First-principles data

Within HSEsol, cobalt monoboride (Pnma, orthorhombic) (-1.5% equibiaxial strain in (010)) is found to have a calculated VBM–CBM gap of 0.00 eV. In the lab, unstrained CoB (Pnma) shows a band gap of 0 eV (a metal, no gap).
HfTiC (Fmmm, orthorhombic) was studied in rev-vdW-DF2, where its calculated VBM–CBM gap equals 0.00 eV.
In2Ga3P5 (I-4m2) was studied in HISS+SOC, where its calculated VBM–CBM gap equals 2.27 eV. As measured, Ga0.6In0.4P (alloy, F-43m) has an optical gap of 1.85 eV (continuous film 3-3.5 nm thick on GaP(111), made by In ion implantation and annealing, optical absorption edge extrapolation).
TlMgInI2Br4 (C2, monoclinic) was studied in DD-PBE0+SOC, where its calculated VBM–CBM gap equals 3.53 eV.
ZnLaPt2Al2 (P-3m1) (on the lattice of MgLaPt2Al2) was studied in HSE06, where its calculated VBM–CBM gap equals 0.00 eV.
Hf2TaNbC4 (P2/m) (on the lattice of Ti2TaNbC4) was studied in r²SCAN, where its calculated VBM–CBM gap equals 0.00 eV.
Y3FeNi2 (P4/mmm, tetragonal) was studied in PBEsol, where its calculated VBM–CBM gap equals 0.00 eV.
Within HSE06, ZrAgZnIn (Cmm2, orthorhombic) is found to have a calculated VBM–CBM gap of 0.00 eV.
AsTeS2 (P1) was studied in HISS, where its calculated VBM–CBM gap equals 1.35 eV.
Within HSE06, pyrite-type magnesium peroxide (-0.5% equibiaxial strain in (001)) is found to have a calculated VBM–CBM gap of 6.37 eV. Measurements on MgO2 (Pa-3) find an optical gap of 4.41 eV (nanostructure, UV-Vis absorption).
ScRuNiZn (Pmmm) was studied in vdW-DF, where its calculated VBM–CBM gap equals 0.00 eV.
Si2CGe (P3m1, trigonal) was studied in HSEsol+SOC, where its calculated VBM–CBM gap equals 0.00 eV.
GaAl2As2Sb (Imm2) was studied in ωB97X, where its calculated VBM–CBM gap equals 5.93 eV.
Within r²SCAN, MgZn4S3Te2 (Imm2, orthorhombic) (fixed CdZn4S3Te2 cell) is found to have a calculated VBM–CBM gap of 1.44 eV.
TiMoNi (Fmmm, orthorhombic) was studied in HSE06, where its calculated VBM–CBM gap equals 0.00 eV.
Within HISS, Ti2Se (P63/mmc, hexagonal) (fixed Zr2Se cell) is found to have a calculated VBM–CBM gap of 0.00 eV.
Within PBEsol+D3(BJ), LiCuP2 (C2/m, monoclinic) (remark: doubtful: the gap is so narrow that the bands may be crossed or inverted) is found to have a calculated VBM–CBM gap of 0.02 eV.
Within HSE06, Na2LiRhH6 (P-3m1, trigonal) (-1.6% equibiaxial strain in (0001)) is found to have a calculated VBM–CBM gap of 3.89 eV.
Within HSE06, AgCuF6 (R-3, rhombohedral) (+2.4% equibiaxial strain in (11-20)) (remark: doubtful: two programs disagree under PBEsol) is found to have a calculated VBM–CBM gap of 2.35 eV.
lithium indium diselenide (P-4m2, tetragonal) was studied in HSE06, where its calculated VBM–CBM gap equals 2.20 eV. Measurements on LiInSe2 (Pna21) find a band gap of 2.8 eV (295 K, optical absorption).
lithium tetrafluoroaluminate (Cmmm, orthorhombic) was studied in rSCAN, where its calculated VBM–CBM gap equals 8.70 eV.
AlB2N2P (I-4m2, tetragonal) (under uniaxial strain of +3% in the [001] direction, other dimensions fixed) was studied in r²SCAN, where its calculated VBM–CBM gap equals 1.55 eV.
Within HSE06, Pb3Sn2S3Se2 (R3m, rhombohedral) (pressurized to 2 GPa) is found to have a calculated VBM–CBM gap of 0.17 eV.
InGaAl3P5 (R3m, rhombohedral) was studied in HSE06, where its calculated VBM–CBM gap equals 1.82 eV.